At the PBEsol level, cubic perovskite caesium lead chloride shows a Poisson's ratio (Hill average) of 0.324, a longitudinal speed of sound in a polycrystal of 3.036 km/s, a transverse speed of sound in a polycrystal of 1.548 km/s and an elastic Debye temperature of 157.1 K. Measurements on it find a Poisson's ratio of 0.373 (cubic perovskite, 323 K, Hill average of single-crystal constants, pulse ultrasonic elastic constants), a longitudinal speed of sound of 2.594 km/s (cubic perovskite, 323 K, isotropic Hill average from single-crystal constants, pulse ultrasonic elastic constants), a transverse speed of sound of 1.166 km/s (cubic perovskite, single crystal, 323 K, isotropic Hill average from single-crystal elastic constants, ultrasonic pulse) and a Debye temperature of 119 K (cubic perovskite, 323 K, from elastic constants, from Hill average velocities, pulse ultrasonic elastic constants).
According to LDA, rock salt cadmium(II) selenide has a Poisson's ratio (Hill average) of 0.314, a longitudinal speed of sound in a polycrystal of 4.105 km/s, a transverse speed of sound in a polycrystal of 2.139 km/s and an elastic Debye temperature of 256.3 K. In experiments on CdSe (P63mc), the Poisson's ratio is 0.38 (polycrystal, 295 K, from pulse-echo speeds of sound), the longitudinal speed of sound is 3.86 km/s (single crystal, 300 K, piezoelectrically active mode), the transverse speed of sound is 1.54 km/s (single crystal, 300 K, piezoelectrically active shear mode) and the Debye temperature is 180 K.
According to PBEsol, antiperovskite Sc$_{3}$BIn in Pm-3m, cubic has a Poisson's ratio (Hill average) of 0.216, a longitudinal speed of sound in a polycrystal of 6.076 km/s, a transverse speed of sound in a polycrystal of 3.657 km/s and an elastic Debye temperature of 444.4 K.
At the PBEsol level, vacancy-ordered double perovskite Cs2WCl6 in Fm-3m shows a Poisson's ratio (Hill average) of 0.279, a longitudinal speed of sound in a polycrystal of 2.197 km/s, a transverse speed of sound in a polycrystal of 1.216 km/s and an elastic Debye temperature of 131.3 K.
According to LDA, cubic strontium zirconium trioxide has a Poisson's ratio (Hill average) of 0.258, a longitudinal speed of sound in a polycrystal of 7.575 km/s, a transverse speed of sound in a polycrystal of 4.324 km/s and an elastic Debye temperature of 596.1 K. In experiments on SrZrO3 (Pnma), the Poisson's ratio is 0.25.
According to PBE, cubic lead hafnium oxide in Pm-3m, cubic has a Poisson's ratio (Hill average) of 0.277, a longitudinal speed of sound in a polycrystal of 5.306 km/s, a transverse speed of sound in a polycrystal of 2.949 km/s and an elastic Debye temperature of 402.6 K.
According to r2SCAN, zinc-blende GaSb in F-43m has a Poisson's ratio (Hill average) of 0.238, a Vickers hardness (empirical estimate) of 5.133 GPa, a longitudinal speed of sound in a polycrystal of 4.235 km/s, a transverse speed of sound in a polycrystal of 2.483 km/s and an elastic Debye temperature of 267.3 K. When GaSb (F-43m) is measured, the Poisson's ratio is 0.3 (sphalerite), the Knoop hardness is 4.48 GPa (sphalerite, varies by 0.27 GPa with indenter orientation), the longitudinal speed of sound is 4.3 km/s, the transverse speed of sound is 2.52 km/s and the Debye temperature is 270 K (sphalerite, at 80 K).
According to PBEsol, K2TaBiO6 in Fm-3m has a Poisson's ratio (Hill average) of 0.227, a longitudinal speed of sound in a polycrystal of 6.437 km/s, a transverse speed of sound in a polycrystal of 3.824 km/s and an elastic Debye temperature of 529.3 K.
According to vdW-DF-cx, Ba$_{3}$PbO in Pm-3m, cubic (at the lattice parameters of Sr$_{3}$PbO) has a Poisson's ratio (Hill average) of 0.288, a longitudinal speed of sound in a polycrystal of 4.178 km/s, a transverse speed of sound in a polycrystal of 2.280 km/s and an elastic Debye temperature of 252.4 K.
At the r2SCAN level, diamond-cubic Ge in Fd-3m shows a Poisson's ratio (Hill average) of 0.199, a Vickers hardness (empirical estimate) of 8.332 GPa, a longitudinal speed of sound in a polycrystal of 5.280 km/s, a transverse speed of sound in a polycrystal of 3.237 km/s and an elastic Debye temperature of 374.6 K. In experiments on it, the Poisson's ratio is 0.278 (cubic), the microindentation hardness is 7.644 GPa, the longitudinal speed of sound is 5400 m/s, or 5.4 km/s (low frequency), the transverse speed of sound is 3.26 km/s and the Debye temperature is 362 K (value at 0 K).
According to LDA, ordered Hf$_{0.75}$Zr$_{0.25}$N in Pm-3m, cubic has a Poisson's ratio (Hill average) of 0.252, a longitudinal speed of sound in a polycrystal of 6.553 km/s, a transverse speed of sound in a polycrystal of 3.774 km/s and an elastic Debye temperature of 557.1 K.
According to LDA, cubic lead(II) titanate in Pm-3m, cubic has a Poisson's ratio (Hill average) of 0.281, a longitudinal speed of sound in a polycrystal of 6.356 km/s, a transverse speed of sound in a polycrystal of 3.507 km/s and an elastic Debye temperature of 512.2 K. Experimentally, PbTiO3 (perovskite, P4mm) has a Poisson's ratio of 0.2 (ceramic, approximate). Experimentally, PbTiO3 (P4mm) has a Debye temperature of 337 K (polycrystal, calorimetric, specific heat).
According to RPBE, zinc blende indium monophosphide in F-43m, cubic has a Poisson's ratio (Hill average) of 0.262, a Vickers hardness (empirical estimate) of 4.625 GPa, a longitudinal speed of sound in a polycrystal of 4.624 km/s, a transverse speed of sound in a polycrystal of 2.624 km/s and an elastic Debye temperature of 288.8 K. As measured, it has a Poisson's ratio of 0.36, a microindentation hardness of 430 kgf/mm² (zinc blende, 20 g load, PMT-3 microhardness tester), a longitudinal speed of sound of 5.13 km/s, a transverse speed of sound of 3.1 km/s (zincblende, 300 K) and a Debye temperature of 321 K (zincblende, 0 K).
According to PBE, L12 PdCu$_{3}$ has a Poisson's ratio (Hill average) of 0.353, a longitudinal speed of sound in a polycrystal of 4.702 km/s, a transverse speed of sound in a polycrystal of 2.244 km/s and an elastic Debye temperature of 320.4 K. Measurements on PdCu3 (Fm-3m) find a Debye temperature of 323 K (calorimetric, disordered).
According to PBEsol, AuCu3-type YIn$_{3}$ has a Poisson's ratio (Hill average) of 0.291, a longitudinal speed of sound in a polycrystal of 3.699 km/s, a transverse speed of sound in a polycrystal of 2.007 km/s and an elastic Debye temperature of 231.8 K.
According to PBEsol, cadmium pyrovanadate in Fd-3m, cubic has a Poisson's ratio (Hill average) of 0.293, a longitudinal speed of sound in a polycrystal of 7.200 km/s, a transverse speed of sound in a polycrystal of 3.893 km/s and an elastic Debye temperature of 579.7 K.
According to PBE, trinickel silicide in Pm-3m, cubic has a Poisson's ratio (Hill average) of 0.287, a longitudinal speed of sound in a polycrystal of 6.689 km/s, a transverse speed of sound in a polycrystal of 3.653 km/s and an elastic Debye temperature of 549.1 K.
According to r2SCAN, normal spinel magnesium orthostannate in Fd-3m, cubic has a Poisson's ratio (Hill average) of 0.300, a longitudinal speed of sound in a polycrystal of 7.235 km/s, a transverse speed of sound in a polycrystal of 3.870 km/s and an elastic Debye temperature of 574.4 K. Experiment gives it a longitudinal speed of sound of 6.83 km/s (spinel, polycrystal) and a transverse speed of sound of 3.91 km/s (spinel, polycrystal).
At the GFN1-xTB (tight binding) level, zinc blende copper monochloride in F-43m, cubic shows a Poisson's ratio (Hill average) of 0.401, a longitudinal speed of sound in a polycrystal of 4.410 km/s, a transverse speed of sound in a polycrystal of 1.790 km/s and an elastic Debye temperature of 219.1 K. Experimentally, it has a Poisson's ratio of 0.396 (zincblende, Hill average from single-crystal stiffnesses, ultrasonic pulse), a longitudinal speed of sound of 3.512 km/s (zincblende, Hill average from single-crystal stiffnesses, ultrasonic pulse), a transverse speed of sound of 1.456 km/s (zincblende, Hill average from single-crystal stiffnesses, ultrasonic pulse) and a Debye temperature of 179 K.
At the PBE level, Sc3SnN in Pm-3m shows a Poisson's ratio (Hill average) of 0.214, a longitudinal speed of sound in a polycrystal of 6.473 km/s, a transverse speed of sound in a polycrystal of 3.905 km/s and an elastic Debye temperature of 491.9 K.
According to PBE, elpasolite cesium lithium lanthanum chloride has a Poisson's ratio (Hill average) of 0.312, a longitudinal speed of sound in a polycrystal of 2.961 km/s, a transverse speed of sound in a polycrystal of 1.547 km/s and an elastic Debye temperature of 162.6 K.
At the PBEsol level, rock-salt PbSe in Fm-3m shows a Poisson's ratio (Hill average) of 0.264, a longitudinal speed of sound in a polycrystal of 3.349 km/s, a transverse speed of sound in a polycrystal of 1.897 km/s and an elastic Debye temperature of 205.8 K. When it is measured, the Poisson's ratio is 0.29 (300 K, from measured sound speeds, ultrasonic pulse-echo), the longitudinal speed of sound is 3220 m/s (NaCl type), the transverse speed of sound is 1760 m/s (NaCl type) and the Debye temperature is 153 K (rock salt, ceramic, calorimetric, low-temperature heat capacity).
At the PBE+D3(BJ) level, potassium bromide in Fm-3m, cubic (at the lattice parameters of KI) shows a Poisson's ratio (Hill average) of 0.174, a longitudinal speed of sound in a polycrystal of 2.767 km/s, a transverse speed of sound in a polycrystal of 1.739 km/s and an elastic Debye temperature of 163.9 K. When unstrained KBr (NaCl structure, Fm-3m) is measured, the Poisson's ratio is 0.283 (polycrystal, 298 K, Voigt-Reuss-Hill average of single-crystal constants, from single-crystal elastic constants) and the longitudinal speed of sound is 3.032 km/s (polycrystal, derived from elastic constants and density, VRH average). When unstrained KBr (phase not stated) is measured, the Debye temperature is 177 K (79 to 417 K, calorimetric, mean value fitted over temperature range). When unstrained KBr (rock salt, Fm-3m) is measured, the transverse speed of sound is 1.696 km/s (single crystal, 300 K, Hill average of single-crystal constants, ultrasonic pulse).
According to vdW-DF-C09, LiZnP in F-43m has a Poisson's ratio (Hill average) of 0.187, a longitudinal speed of sound in a polycrystal of 6.297 km/s, a transverse speed of sound in a polycrystal of 3.908 km/s and an elastic Debye temperature of 513.8 K.
At the LDA level, α-Sn in Fd-3m shows a Poisson's ratio (Hill average) of 0.279, a Vickers hardness (empirical estimate) of 3.578 GPa, a longitudinal speed of sound in a polycrystal of 3.632 km/s, a transverse speed of sound in a polycrystal of 2.010 km/s and an elastic Debye temperature of 206.6 K. In experiments on it, the Debye temperature is 210 K (gray, calorimetric, low-temperature limit). In experiments on Sn (I41/amd), the Poisson's ratio is 0.34 (polycrystal, rolled) and the transverse speed of sound is 1.7 km/s (approximate). In experiments on Sn (phase not stated), the Knoop hardness is 7.1 kgf/mm², or 0.0696 GPa (polycrystal, 100 g load) and the longitudinal speed of sound is 3.32 km/s (bulk (plate) velocity).
According to PBE, barium dibromide in Fm-3m, cubic (at the lattice parameters of BaCl$_{2}$) has a Poisson's ratio (Hill average) of 0.389, a longitudinal speed of sound in a polycrystal of 3.543 km/s, a transverse speed of sound in a polycrystal of 1.508 km/s and an elastic Debye temperature of 157.2 K.
According to LDA, rock salt barium monotelluride in Fm-3m, cubic has a Poisson's ratio (Hill average) of 0.271, a longitudinal speed of sound in a polycrystal of 3.425 km/s, a transverse speed of sound in a polycrystal of 1.919 km/s and an elastic Debye temperature of 185.0 K.
According to rVV10, cadmium dichloride in R-3m, rhombohedral (remark: doubtful) has a Poisson's ratio (Hill average) of 0.308.
At the r2SCAN level, zinc blende Si$_{0.5}$Ge$_{0.5}$ shows a Poisson's ratio (Hill average) of 0.207, a Vickers hardness (empirical estimate) of 9.568 GPa, a longitudinal speed of sound in a polycrystal of 6.628 km/s, a transverse speed of sound in a polycrystal of 4.028 km/s and an elastic Debye temperature of 477.1 K.
At the vdW-DF-cx level, GeZrO$_{3}$ in Pm-3m, cubic shows a Poisson's ratio (Hill average) of 0.318, a longitudinal speed of sound in a polycrystal of 7.161 km/s, a transverse speed of sound in a polycrystal of 3.700 km/s and an elastic Debye temperature of 514.3 K.
At the r2SCAN level, YGa$_{3}$ in Pm-3m, cubic shows a Poisson's ratio (Hill average) of 0.257, a longitudinal speed of sound in a polycrystal of 4.487 km/s, a transverse speed of sound in a polycrystal of 2.566 km/s and an elastic Debye temperature of 317.3 K.
According to PBE, MgZnAl$_{4}$O$_{8}$ in F-43m, cubic has a Poisson's ratio (Hill average) of 0.272, a longitudinal speed of sound in a polycrystal of 8.963 km/s, a transverse speed of sound in a polycrystal of 5.015 km/s and an elastic Debye temperature of 778.1 K.